rVV10 predicts that AlRuCaBaO6 (space group #216) (remark: not the ground state) has an electronic density of states near the Fermi level (within about 0.2 eV) of 0.164 states/eV per atom, a spin polarization near the Fermi level of 42.96 % and a largest local spin magnetic moment μ_spin of 1.841 μB. PET-OMAD-S (machine-learned potential) gives BiBa2Br (space group #166) a Voigt–Reuss–Hill shear modulus of 13.22 GPa, an E_Hill of 32.99 GPa, an elastic constant C11 of 44.32 GPa, an elastic constant C12 of 18.00 GPa, an elastic constant C13 of 13.92 GPa and an elastic constant C33 of 25.19 GPa. PBEsol gives Ir3CrLa2P4 (space group #115) a total magnetic moment per atom of 0.25 μ_B/atom. PBEsol predicts that Co3Mn2Si (space group #194) has a formation enthalpy of -0.16 eV atom⁻¹. MS-PBEl gives CSe2 (space group #205) a directionally averaged hole effective mass (harmonic mean) of 1.227 m_0. r2SCAN0 gives Al2Ge2TeSe (space group P2/m) a calculated E_g^dir of 2.407 eV. PET-OMat-S (machine-learned potential) predicts that AlIn2NAs2 (space group #44) has a bulk modulus K of 73 GPa. When Ag (Fm-3m) at ambient pressure is measured, the band gap is 0 eV (a metal, no gap). HSE06 gives body-centered cubic Ag (under an applied pressure of 5 GPa) a calculated band gap of 0.00 eV. r2SCAN gives Sn2Cu4Sr (space group #140) (under biaxial strain of -1.2% in the (001) plane) a calculated band gap of 0.00 eV. HSE06 gives AlIn4Sb5 (space group #166) a calculated band gap of 0.00 eV. PET-OMat-S (machine-learned potential) gives Ga5In3N7Sb (space group #6) a formation enthalpy of -0.12 eV atom⁻¹. In the lab, C14H8Se2 (P21/c) shows a = 12.037, b = 6.025, c = 8.42 Å (on the paper's own axes). r2SCAN+D3(BJ) gives C14H8Se2 (space group #14) an a of 11.84 Å, a unit cell dimension b of 6.011 Å, a density ρ of 2.014 g/cm³, an average nearest-neighbor distance of 1.226 Å and a lattice angle β of the conventional cell of 108.2 degrees. PBEsol gives NbTa2Hf3N6 (space group #156) a formation enthalpy of -1.61 eV atom⁻¹. r2SCAN gives AlIn4PAs4 (space group #8) (under biaxial strain of -1% in the (001) plane) a strain energy E_s of 1.830 meV per atom and a half-trace of the in-plane stress tensor (compression negative) of -1.090 GPa. MACE-MPA-0 (machine-learned potential) predicts that ZrPtO4 (space group I41md) has an elastic constant C44 of 64.64 GPa, a Poisson's ratio (Voigt–Reuss–Hill average) of 0.361, a longitudinal wave velocity of the polycrystalline aggregate of 5.849 km/s, a polycrystalline shear wave velocity of 2.727 km/s and a Debye temperature from elastic wave velocities of 395.7 K. HSE03 predicts that Pd2GdSi2 (space group #139) (-4.5% strain applied along the [001] axis) has a total magnetic moment per atom of 1.42 μ_B/atom.